Simulation summary

Q: What does DFT-r2SCAN give for LiTlO2 (lithium thallium oxide) in Pmc21?
A: The enthalpy of formation is -1.2 eV atom⁻¹.

Task: estimate the rev-vdW-DF2 result for LuOCl in R-3m.
Answer: mean atomic volume 18 A^3/atom

Experiment gives NaBa2OsO6 (Fm-3m) a volume of 14.23 Å³/atom (diffraction).
Task: estimate the DFT-HSE06 result for NaBa2OsO6 in Fm-3m.
Answer: mean atomic volume 14 A^3/atom

Task: estimate the r²SCAN+rVV10 result for CuAlP2Se6 in P1.
Answer: crystallographic density D_x 4.48 g cm⁻³, E_compound − E_competing phases -17 meV atom⁻¹ and atomisation energy per atom 3.48 eV atom⁻¹